We ran BLYP on Mo2VHf2 (R-3m, #166) and found that its formation energy is 0.02 eV/atom.
When CuPt (P4/mmm) is calculated with MACE-MPA-0 (machine-learned potential), the lowest optical phonon at the zone centre (negative if imaginary) is 148.0 cm⁻¹.
When GaZn2AgBa (Imm2, #44) (at 2 GPa) is calculated with AM05, the density of states within about 0.2 eV of the Fermi level is 0.493 states/eV per atom.
We ran DFT-r2SCAN on BiLaNa2Se3S (Pm, #6) and found that its mean electronic relative permittivity is 6.621 and its long-wavelength refractive index (mean over directions) is 2.573.
We ran DFT-PBEsol on CaC4O4 (I4_1/amd, #141) and found that its lowest optical phonon at the zone centre (negative if imaginary) is 47.62 cm⁻¹, its mean electronic relative permittivity is 2.980, its long-wavelength refractive index (mean over directions) is 1.726 and its birefringence (extraordinary less ordinary index) is 0.398.
When AlCuBe2Te4 (I-42m, #121) is calculated with DFT-r2SCAN, the formation energy is -0.43 eV/atom.
We ran PET-OMat-S (machine-learned potential) on TlNiMg4 (I422, #97) and found that its shear modulus (Hill average) is 16.47 GPa, its Young's modulus (Hill average) is 44.78 GPa, its elastic constant C11 is 63.65 GPa, its elastic constant C12 is 54.30 GPa, its elastic constant C13 is 30.99 GPa and its elastic constant C33 is 121.7 GPa.
When Bi2Ni (C2/m, #12) (+0.8% uniaxial strain along [001]) is calculated with HISS, the density of states within about 0.2 eV of the Fermi level is 0.346 states/eV per atom, the energy relative to the unstrained cell is 0.308 meV/atom and the uniaxial stress, positive in tension is 0.536 GPa.
We ran DFT-PBEsol on ZnLi2AsS4 (I-42m, #121) (remark: doubtful: the average over energy may be far from the value at the Fermi level itself, and can even change the other way) and found that its density of states within about 0.2 eV of the Fermi level is 0.375 states/eV per atom.
We ran DFT-r2SCAN on AlGaMgSeS2Te (P1, #1) (+1.6% biaxial strain in the (001) plane) (remark: without LO-TO splitting) and found that its highest zone-center phonon is 434 cm-1.
When VMo (Pm-3m, #221) is calculated with DFT-HSE06, the bulk modulus is 252 GPa.
When NiAg4Sn (C2/m) is calculated with DFT-r2SCAN, the volume is 17.0 Å³/atom.
We ran OFR2 on Lu4Se3O4 (Amm2, #38) (remark: doubtful: the k-mesh, or the interpolation on it, may be too coarse) and found that its theoretical band gap is 0.89 eV.
When SnTi2N (R-3m, #166) is calculated with DFT (LDA) (remark: doubtful: it includes the strain energy of another functional's geometry), the formation energy is -1.30 eV/atom.
When AlTiHf2 (P4/mmm, #123) is calculated with HISS, the density of states within about 0.2 eV of the Fermi level is 0.589 states/eV per atom and the mean Fermi velocity is 3.896 10⁵ m/s.
When unstrained WS2 (P63/mmc) is measured, the highest zone-centre phonon is 438.3 cm⁻¹ (powder, 300 K, infrared reflectance). When 3R-WS2 (R3m, #160) (-0.8% uniaxial strain along [1-100]) is calculated with GFN1-xTB (tight binding) (remark: doubtful: it relaxed to a cell whose proportions differ from the given one's by over 8%; without LO-TO splitting), the highest zone-center phonon is 447 cm-1.
We ran PET-OMAD-S (machine-learned potential) on BeZnS2 (Pmn21) and found that its formation energy is -0.95 eV/atom.
When CoNb2 (I4/mmm, #139) is calculated with DFT-PBEsol (remark: without LO-TO splitting), the highest zone-center phonon is 221 cm-1.
When SrH2S2 (P-3m1) is calculated with DFT (LDA), the volume is 19.8 Å³/atom.
When Ga2CuPdCa (I-4m2, #119) is calculated with DFT-r2SCAN, the formation energy is -0.53 eV/atom.
When Ta2Nb3 (Fmmm) is calculated with TM, the formation energy is 0.00 eV/atom.
We ran DFT-r2SCAN on SrAs2S4 (P1, #1) and found that its volume is 26.4 Å³/atom.
We ran r2SCAN+SOC on Y3AuAl3Ge2 (P-62m) and found that its formation energy is -0.82 eV/atom.
We ran r2SCAN+rVV10 on AlIn4P4Sb (Imm2, #44) (-0.75% uniaxial strain along [010]) and found that its energy relative to the unstrained cell is 0.419 meV/atom and its uniaxial stress, positive in tension is -0.693 GPa.
When ordered GaP0.125As0.875 (R3m, #160) is calculated with PET-OMat-S (machine-learned potential), the volume is 23.4 Å³/atom.
We ran DFT-r2SCAN on Ba2SrCaTe4 (I4/mmm) and found that its hole mass (harmonic mean over directions) is 0.397 m_e, its highest zone-centre vibration of the computed cell is 129.4 cm⁻¹ and its energy of mixing from BaSrTe2 and BaCaTe2 in the P4/mmm structure is -0.574 meV/atom.
We ran DFT-r2SCAN on Ga3Ru2Sr (P6/mmm, #191) and found that its volume is 18.3 Å³/atom.
We ran HISS on InAg2Mg (Fm-3m, #225) and found that its theoretical band gap is 0.00 eV.
When InAlRaTe4 (I222, #23) (-1.2% uniaxial strain along [100]) is calculated with r2SCAN+rVV10, the theoretical smallest direct gap is 1.765 eV.
We ran rev-vdW-DF2 on TaCs2SCl5 (I4mm, #107) and found that its hole mass (harmonic mean over directions) is 1.862 m_e.
We ran DFT-HSE06 on Ga3AlSeTe3S2 (Cm) and found that its theoretical band gap is 0.67 eV.
When NiRhMo2 (Pmmm, #47) is calculated with BEEF-vdW, the lowest optical phonon at the zone centre (negative if imaginary) is 124.0 cm⁻¹.